First-principles data

calcite-type InBO3 by DFT (PBEsol) => Hill-averaged shear modulus G_H 71.92 GPa, Young's modulus (Voigt–Reuss–Hill average) 188.5 GPa, elastic tensor component C11 320.2 GPa, elastic tensor component C12 139.6 GPa, elastic tensor component C13 114.4 GPa
Ta2Se3S, nanosheet by DFT (PBE) (remark: without LO-TO splitting) => highest Γ-point phonon frequency 342 cm⁻¹
CsAgMgSe2 (P-4m2) by PET-OMat-S+D3(BJ) (machine-learned potential) => formation enthalpy -0.40 eV per atom
Al4TeSeS2 (P3m1) by PBE+D3(BJ) => volumetric mass density 3.241 g cm⁻³, average distance from each atom to its closest neighbor 2.438 angstrom, a-axis length 3.723 angstrom, lattice parameter c 16.16 angstrom, avg. NN distance at the Al site (4 neighbors) 2.472 angstrom
Fe4N (Pm-3m) by PET-OMat-S (machine-learned potential) => formation enthalpy -0.07 eV per atom [expt.: formation enthalpy = -10.7 kJ/mol, or -0.0222 eV/atom (298 K)]
hexagonal close-packed Y, +2.4% biaxial strain parallel to (0001) by PET-OMat-S (machine-learned potential) => volume per atom 33.9 Å³ per atom [expt.: unstrained Y (P63/mmc): volume = 33.79 Å³/atom (diffraction)]
Cd2PI (R3m), -1.5% biaxial strain in the (0001) plane, other dimensions held by PBE+D3(BJ) => wavenumber of the lowest-lying optical phonon at the Brillouin zone centre (negative if imaginary) 31.63 cm⁻¹
YCd4BiO4 (P4/mmm) by DFT (PBE) => volumetric mass density 7.087 g cm⁻³, average distance from each atom to its closest neighbor 2.347 angstrom, a-axis length 4.758 angstrom, lattice parameter c 8.398 angstrom, avg. NN distance at the Bi site (8 neighbors) 3.050 angstrom
In3P2As (Imm2) by DFT (PBEsol) => Hill-averaged shear modulus G_H 30.33 GPa, Young's modulus (Voigt–Reuss–Hill average) 78.38 GPa, Voigt-Reuss-Hill Poisson ratio ν_VRH 0.292, Vickers hardness (empirical model) 4.579 GPa, longitudinal acoustic velocity (polycrystalline average) 4.515 km/s
In3GaSe3S (P3m1), -0.8% biaxial strain in the (0001) plane by PET-OMAD-S+D3(BJ) (machine-learned potential) => energy difference ΔE with respect to the unstrained lattice 1.024 meV/atom, mean biaxial stress (tension positive) -0.791 GPa
Ta3VSe8 (P3m1) by HSEsol => calculated band gap 0.00 eV
AgCrO2 (R3m) by DFT (PBEsol) (remark: not the ground state) => max. atomic spin moment m_s 2.730 μ_B